| Formula | Space group | System | Method | Remark | Result | experimental value |
|---|---|---|---|---|---|---|
| CdMg3O4 | P3m1 | +3.6% shear strain between [0001] and [11-20] | DFT-PBE | - | hole effective mass m$_h$* harmonically averaged over directions 1.211 m0; strain energy 1.862 meV per atom; stress in shear 1.241 GPa | - |
| Cd$_2$ZnTe$_3$ | Cmc2$_1$, orthorhombic | +2% biaxial strain in the (010) plane | DFT-PBE | - | m$_e$* 0.06 m0 | - |
| SnGe2SeTe2 | P3m1 | -0.75% biaxial strain in the (0001) plane | DFT-PBEsol | - | cell length a 4.140 Å; lattice constant c 10.51 Å; density 6.370 g/cm3; nearest-neighbor distance averaged over all atoms 2.831 Å; minimum distance from Te to its nearest neighbors 2.830 Å; longest center-to-vertex distance in the Te coordination polyhedron 3.092 Å | - |
| InAuO | Cmme, orthorhombic | - | PBE+D3 | doubtful: it relaxed to a cell whose proportions differ from the given one's by over 8% | E$_{form}$ -0.27 eV per atom | - |
| MgCdZnO$_3$ | P3m1, trigonal | -1.5% uniaxial strain along [1-100] | DFT-PBE | - | cell length a 3.107 Å; lattice constant c 7.818 Å; density 6.285 g/cm3; nearest-neighbor distance averaged over all atoms 2.167 Å; minimum distance from Mg to its nearest neighbors 2.124 Å; longest center-to-vertex distance in the Mg coordination polyhedron 2.166 Å | - |
| MgZnO2 | P-4m2 | +2.4% biaxial strain in the (100) plane, other dimensions held | DFT (LDA) | doubtful | frequency of the lowest Γ-point optical mode (negative values denote imaginary frequencies) 192.7 cm⁻¹ | - |
| LaFe$_5$ | P6/mmm, hexagonal | - | PET-OMat-S (machine-learned potential) | without LO-TO splitting | maximum zone-center phonon frequency (no LO-TO splitting) 266 cm⁻¹ | - |
| NaNbO$_3$ | Amm2, orthorhombic | -3% uniaxial strain along [010] | GW (G₀W₀@PBE) | - | computed bandgap 3.41 eV | unstrained NaNbO3 (Pbcm): band gap 3.78 eV (295 K, spectroscopic ellipsometry) |
| α-Ti | - | - | DFT-r2SCAN | - | frequency of the lowest Γ-point optical mode (negative values denote imaginary frequencies) 147.2 cm⁻¹ | - |
| CdSnO2 | P4/nmm | at 1.5 GPa | HSEsol | - | computed bandgap 1.65 eV | - |
| InAlO$_3$ | P6$_3$/mmc, hexagonal | -1% biaxial strain in the (0001) plane | MACE-MPA-0 (machine-learned potential) | - | strain energy 2.260 meV per atom; ⟨σ$_∥$⟩ (tension positive) -3.286 GPa | - |
| MgZn$_5$Se$_3$Te$_3$ | P3m1, trigonal | - | CHGNet 0.3.0 (machine-learned potential) | without LO-TO splitting | maximum zone-center phonon frequency (no LO-TO splitting) 249 cm⁻¹ | - |